According to DFT-LDA, ZrHfSnS6 (P3m1) (in the ZrHfSnSe6 lattice) has a calculated band gap E_g of 0.9 eV. According to GW (G0W0@PBEsol), ordered Mg0.5Cd0.25Zn0.25Te (Cm) (uniaxial [001] strain of -1.5%, laterally clamped) has a calculated band gap E_g of 2.3 eV. According to HSEsol, NbS (P-6m2) has a calculated band gap E_g of 0.0 eV. At the HSE06 hybrid DFT level, TaNi6Cd (P4/mmm) (biaxially strained by -2% in the (001) plane) shows a calculated band gap E_g of 0.0 eV. At the DFT-LDA level, ordered W0.5Mo0.5SSe (P3m1) shows a calculated band gap E_g of 0.8 eV. When W0.5Mo0.5SSe (alloy, P63/mmc) is measured, the optical gap is 1.74 eV (nanostructure, UV-Vis absorbance). At the DD-r2SCANH level, C14H14Cl2N2O4Pt (C2/c) (at 3 GPa) shows a calculated band gap E_g of 4.6 eV. At the HSE06 hybrid DFT level, TlAu2PO4 (I-42m) shows a calculated band gap E_g of 1.8 eV. According to HSE06 hybrid DFT, Au2CdSiSe2Te2 (Fmm2) has a calculated band gap E_g of 0.3 eV. According to HSE03, ordered MoS0.5SeTe0.5 (P3m1) (biaxially strained by +3% in the (0001) plane) has a calculated band gap E_g of 0.2 eV. At the r2SCAN+rVV10 level, Ag2CuAu2 (I4mm) shows a calculated band gap E_g of 0.0 eV. According to TASK, Li2BaSnSTeSe2 (Cm) has a calculated band gap E_g of 2.4 eV. At the HSE06 hybrid DFT level, InBiTe2 (C2/c) shows a calculated band gap E_g of 0.0 eV. At the HSE06 hybrid DFT level, ordered SrTa0.5Nb0.5NO2 (P4cc) (at 7.5 GPa) shows a calculated band gap E_g of 2.5 eV. According to r2SCAN meta-GGA, CeZnIn (P63/mmc) (+2.25% biaxial strain in the (11-20) plane) (remark: doubtful: it relaxed to a cell whose proportions differ from the given one's by over 8%) has a calculated band gap E_g of 0.0 eV. According to HSE12s, Co2B (I4/mcm) (at 5 GPa) (remark: doubtful: the cell isn't fully relaxed) has a calculated band gap E_g of 0.0 eV. Experiment gives Co2B (I4/mcm) at ambient pressure a band gap of 0 eV (a metal, no gap). According to r2SCAN meta-GGA, WRu2Co (R-3m) (in the WMo2Co lattice) has a calculated band gap E_g of 0.0 eV. At the GGA-PBEsol level, HfOS (P213) shows a calculated band gap E_g of 2.7 eV. According to r2SCAN+rVV10, ScNi5 (P6/mmm) ([1-100], [11-20] shear strain component = +6.75%) has a calculated band gap E_g of 0.0 eV. According to HISS, Kr (Fm-3m) (at 2 GPa) has a calculated band gap E_g of 9.5 eV. In the lab, Kr (solid, Fm-3m) at ambient pressure shows a band gap of 11.61 eV. At the GGA-PBEsol level, Co2Ni7 (P-31m) shows a calculated band gap E_g of 0.0 eV. According to DFT-LDA, Ti5In3 (Cmmm) has a calculated band gap E_g of 0.0 eV. At the GGA-PBEsol level, Mn2Pd2Ni3 (C2/m) shows a calculated band gap E_g of 0.0 eV. At the PBEsol+DMFT level, Ni (Pm-3n) shows a calculated band gap E_g of 0.0 eV. Measurements on Ni (phase not stated) find a band gap of 0 eV (a metal, no gap). At the r2SCAN meta-GGA level, AgAu5Sn4Sb4 (P-1) shows a calculated band gap E_g of 0.0 eV.